Q: What does r²SCAN give for ordered Si<sub>0.5</sub>Ge<sub>0.5</sub> [P-3m1, No. 164] (+3.6% uniaxial strain along [0001])?
A: The average Poisson strain is -0.398 %.

Q: What does r²SCAN give for InSc<sub>2</sub>YN<sub>4</sub> [Cmmm, No. 65]?
A: The heat of formation is -1.54 eV per atom.

Q: What does r²SCAN give for CsCl-type MgPd [Pm-3m] (remark: doubtful)?
A: The Fermi velocity averaged over the Fermi surface is 6.470 10⁵ m/s.

Task: estimate the GGA-PBEsol result for ZnIn2O4 [Fd-3m] (on the lattice of ZnGa2O4).
Answer: average distance from each atom to its closest neighbor 1.910 Å and In-site bond length averaged over the 6 nearest neighbours 2.066 Å

Task: estimate the WC result for Ta2Si [I4/mcm] (at 8 GPa).
Answer: DOS within ~0.2 eV of E<sub>F</sub> 0.539 states/eV per atom

Task: estimate the GGA-PBEsol result for HfTiCN [P4/mmm, No. 123].
Answer: ρ(300 K) 14.7 micro-ohm cm

Task: estimate the PBEsol+D3 result for GaN (-0.75% biaxial strain in the (0001) plane).
Answer: average volume per atom 11.6 Å³ per atom
When unstrained GaN (P63mc) is measured, the volume is 11.52 Å³/atom (diffraction).

Task: estimate the WC result for ordered CdS<sub>0.5</sub>Se<sub>0.5</sub> [P-4m2, No. 115].
Answer: hole effective mass (harmonic mean over directions) 0.200 mₑ

Task: estimate the GGA-PBEsol result for Zr2NbCN2 [P-3m1] (on the lattice of Zr2VCN2).
Answer: DOS within ~0.2 eV of E<sub>F</sub> 0.284 states/eV per atom, direction-averaged Drude plasma frequency 6.116 eV, basal-plane Drude plasma energy ħω_p 6.087 eV, c-axis Drude plasma frequency 6.174 eV, direction-averaged ρλ 10.12 10⁻¹⁶ Ω m² and ab-plane ρ × λ 9.701 10⁻¹⁶ Ω m²

Task: estimate the PBE+D4 result for Bi<sub>2</sub>O<sub>2</sub>Se [I4/mmm, No. 139] (+2.25% biaxial strain in the (001) plane).
Answer: strain energy per atom 11.25 meV atom⁻¹ and mean in-plane stress σ<sub>∥</sub> (positive = tensile) 4.131 GPa

Q: What does r²SCAN give for SiTaC<sub>2</sub> [R-3m, No. 166]?
A: The heat of formation is 0.09 eV per atom.

Task: estimate the HSE06@PBE result for ZrSiC2 [R3m] (+1.5% uniaxial strain along [0001]).
Answer: calculated smallest direct gap 1.740 eV

Task: estimate the PET-OMat-S (machine-learned potential) result for Be<sub>2</sub>C [Fm-3m, No. 225] (+3% biaxial strain in the (001) plane).
Answer: average volume per atom 7.2 Å³ per atom
As measured, unstrained Be2C (Fm-3m) has a volume of 6.77 Å³/atom (diffraction).

Q: What does r²SCAN give for NbTiN2 [P-6m2]?
A: The lowest optical phonon frequency at Γ (imaginary shown as negative) is 192.3 cm^-1, the 300 K lattice-scattering resistivity in the basal plane is 54.55 micro-ohm cm, the phonon-limited electrical resistivity ρ<sub>c</sub> at 300 K is 23.10 micro-ohm cm, the electron-phonon interaction constant lambda is 0.662 and the electronic MFP λ<sub>e</sub> (T = 300 K) is 3.640 nm.

Task: estimate the r2SCAN+SOC result for AlCu [P4/mmm] (remark: doubtful).
Answer: Fermi velocity averaged over the Fermi surface 8.895 10⁵ m/s

Q: What does MACE-MPA-0 (machine-learned potential) give for rock-salt TaC [Fm-3m] (-0.8% biaxial strain in the (001) plane) (remark: without LO-TO splitting)?
A: The highest Γ-point phonon frequency is 478 cm^-1.